First-principles data

Ba2OTe (space group P3m1) | HSE06@PBE | calculated band gap 1.96 eV [measured: Ba2OTe (P4/nmm): optical gap 2.93 eV (for light polarised perpendicular to c, at an unstated temperature, by optical absorption, on a thin flake of a single crystal)]